We ran DFT-HSE06 on NaMgH3 (Pm-3m, cubic) and found that its theoretical band gap E_g is 3.8 eV.

When Sr2NiIrO6 (Fm-3m) is calculated with DFT-PBE, the theoretical band gap E_g is 0.1 eV.

In the lab, Cs4MnSb2Cl12 (R-3m) shows a band gap of 2.98 eV (<111> layered vacancy-ordered double perovskite, powder, UV-vis absorption). We ran r2SCAN+U+rVV10 on layered double perovskite Cs4MnSb2Cl12 and found that its theoretical band gap E_g is 2.8 eV.

When Ba3SiO5 (I4/mcm, tetragonal) is calculated with QSGW, the theoretical band gap E_g is 7.2 eV.